| Compound | Space group | System | Functional | Remark | Result | measured |
|---|---|---|---|---|---|---|
| GaAlPSb | Pmm2 | - | SevenNet-0 (machine-learned potential) | - | formation energy -0.29 eV per atom | - |
| ZrGeO₄ | P4̄2₁m | - | DFT-PBE | - | volume 11.4 Å³ per atom | ZrGeO4 (I41/a): volume = 10.41 Å³/atom (diffraction) |
| HfSiC₂ | R3m | under biaxial strain of +2% in the (0001) plane | PET-MAD-S 1.6+D3(BJ) (machine-learned potential) | - | volume 13.3 Å³ per atom | - |
| GeSnO₃ | Amm2 | - | GW (G0W0@PBE) | - | theoretical band gap 2.12 eV | - |
| Nd₂Co₃Al₅ | Ibam | - | DFT-PBE | - | volume 17.4 Å³ per atom | - |
| V₂AlO₄ | I4₁/amd | under biaxial strain of -1% in the (001) plane | DFT-PBE | - | lattice constant a 5.789 Å; lattice constant c 8.397 Å; density 4.553 g/cm³; mean distance to the nearest neighbour 1.860 Å; shortest distance from O to its first shell of neighbours 1.782 Å; longest distance from O to its first shell of neighbours 1.782 Å | - |
| WCo₂Ni₂Si₇ | R3m | under biaxial strain of +0.5% in the (0001) plane | DFT-PBEsol | - | strain normal to the (0001) plane -0.385 % | - |
| Zn₁₀SSe₈Te | Cm | - | DFT-PBEsol | - | volume 22.6 Å³ per atom | - |
| SiGe₃O₈ | C2 | +3% uniaxial deformation along [100] | DFT-PBEsol | - | energy relative to the unstrained cell 1.488 meV/atom; uniaxial stress, positive in tension 1.122 GPa | - |
| Pb₂GeSn | Pmm2 | - | DFT-PBEsol | - | volume 34.9 Å³ per atom | - |
| hexagonal NiTe | - | -3% strain along [0001], no Poisson relaxation | DFT (LDA) | - | lowest optical phonon at the zone centre (negative if imaginary) 104.8 cm⁻¹ | - |
| Sn₂GeSi | Pm | - | DFT-PBEsol | - | volume 28.1 Å³ per atom | - |
| Sb₂Te₃ | - | atomically thin sheet | LAK | - | electron affinity 3.98 eV | - |
| W₄Se₅Te₃ | Cm | - | MACE-MPA-0+D3(BJ) (machine-learned potential) | - | bulk modulus 65 GPa | - |
| Al₂AsSb | P3m1 | under biaxial strain of -2% in the (0001) plane | DFT-PBEsol | - | lowest optical phonon at the zone centre (negative if imaginary) 50.74 cm⁻¹ | - |
| ZnSe | I4̄m2 | keeping the MnSe lattice | PBE+U | - | shear modulus (Hill average) 22.80 GPa; Young's modulus (Hill average) 53.03 GPa; elastic constant C11 57.55 GPa; elastic constant C12 5.89 GPa; elastic constant C13 14.67 GPa; elastic constant C33 50.56 GPa | unstrained ZnSe (F-43m): shear modulus = 29.1 GPa; unstrained ZnSe (zincblende, F-43m): Young's modulus = 67 GPa |
| RbF | P63/mmc | - | MS2 | - | theoretical smallest direct gap 5.287 eV | RbF (rock salt, Fm-3m): band gap = 10.3 eV (mostly low-temperature values) |
| AuAlS₂ | P4/mmm | - | rev-vdW-DF2 | - | elastic constant C33 203.7 GPa; elastic constant C44 33.00 GPa | - |
| Fe5Co2Pd3 | P4/mmm | - | rev-vdW-DF2 | - | net magnetic moment 1.86 μB per atom | - |
| Ge3Si3N8 | Pm | +1% biaxial strain in the (100) plane | HSE06@PBE | - | theoretical band gap 4.27 eV | - |
| GaP | F-43m | on the lattice of GaAs | DFT-PBEsol | without LO-TO splitting | highest zone-center phonon frequency 306 cm⁻¹ | unstrained GaP (F-43m): highest zone-centre phonon = 366 cm⁻¹ (300 K, infrared reflectivity) |
| hexagonal La₂O₃ | - | - | PET-OMat-S (machine-learned potential) | - | shear modulus (Hill average) 36.19 GPa; Young's modulus (Hill average) 98.13 GPa; elastic constant C11 196.7 GPa; elastic constant C12 118.0 GPa; elastic constant C13 78.75 GPa; elastic constant C33 125.5 GPa | - |
| Na2PtI6 | Fm-3m | - | HSE06@PBE | - | theoretical smallest direct gap 0.925 eV | - |
| Ti₃V₃Al₂C₄ | P3̄m1 | - | DFT (LDA) | doubtful: it includes the strain energy of another functional's geometry | formation energy -0.71 eV per atom | - |
| Mg₂GaAl₃O₈ | C2/m | under biaxial strain of -0.8% in the (100) plane | MACE-MPA-0 (machine-learned potential) | - | energy relative to the unstrained cell 1.249 meV/atom; mean in-plane stress, positive in tension -2.557 GPa | - |
| TiPtS₄ | P2/m | - | PBE+D3(BJ) | doubtful: the gap is so narrow that the bands may be inverted | hole mass (harmonic mean over directions) 0.410 m_e | - |
| TaNiGe₂ | I4/mmm | - | SCAN | - | density of states within about 0.2 eV of the Fermi level 0.780 states/eV per atom; mean Fermi velocity 3.034 10⁵ m/s | - |
| ScSbSTe₂ | Pm | - | MACE-MPA-0 (machine-learned potential) | - | shear modulus (Hill average) 12.51 GPa; Young's modulus (Hill average) 31.68 GPa; Poisson's ratio (Hill average) 0.266; longitudinal speed of sound in a polycrystal 2.822 km/s; transverse speed of sound in a polycrystal 1.593 km/s; elastic Debye temperature 168.7 K | - |
| Pb₂TiSnO₆ | Pmm2 | [010]–[001] shear strain: +3.6% | DFT-PBEsol | - | energy relative to the unstrained cell 2.124 meV/atom; shear stress 1.870 GPa | - |
| MgZnO₂ | Pmc2₁ | +3% uniaxial deformation along [100] | DFT-r2SCAN | - | static dielectric constant 7.2 | - |
| NbVO₄ | Cmmm | - | MACE-MPA-0 (machine-learned potential) | not the ground state | volume 11.6 Å³ per atom | - |
| CdMnTe2 | Cm | +0.75% biaxial strain in the (001) plane | mBJ | - | largest spin moment on one atom 4.327 μB | - |